Simulation summary

[GGA-PBEsol] zinc-blende GaP (F-43m), at 1.5 GPa: volume = 20 Å³/atom [observed: GaP (F-43m) at ambient pressure: volume 20.24 Å³/atom (diffraction)]
[MACE-MPA-0 (machine-learned potential)] HfRhCoAl intermetallic (P4mm): volume = 15 Å³/atom
[GGA-PBE] Si2CSn (Fmm2), uniaxially strained by +1% along [001]: volume = 19 Å³/atom
[GGA-PBE] rock-salt BaS (Fm-3m): volume = 33 Å³/atom [observed: volume 32.58 Å³/atom (diffraction)]
[GGA-PBE] PdCu2Sn intermetallic (P-6m2): volume = 17 Å³/atom
[SevenNet-l3i5 (machine-learned potential)] cuprite (Cu2O), at 16 gigapascals: volume = 11 Å³/atom [observed: Cu2O (Pn-3m) at ambient pressure: volume 12.96 Å³/atom (diffraction)]
[DFT-LDA] B1 ScN: volume = 11 Å³/atom [observed: volume 10.94 Å³/atom (diffraction)]
[r2SCAN+D3(BJ)-ATM] SrGa2 (P6/mmm): volume = 25 Å³/atom
[GGA-PBE] K2Te (Fm-3m): volume = 46 Å³/atom [observed: volume 45.15 Å³/atom (diffraction)]
[r²SCAN] rock-salt LaS: volume = 26 Å³/atom [observed: volume 24.24 Å³/atom (diffraction)]
[r²SCAN] L12 LaPd3 (Pm-3m), -2.4% biaxial strain in the (001) plane: volume = 18 Å³/atom [observed: unstrained LaPd3 (Pm-3m): volume 18.89 Å³/atom (diffraction)]
[GGA-PBE] HfAlCN (P3m1): volume = 11 Å³/atom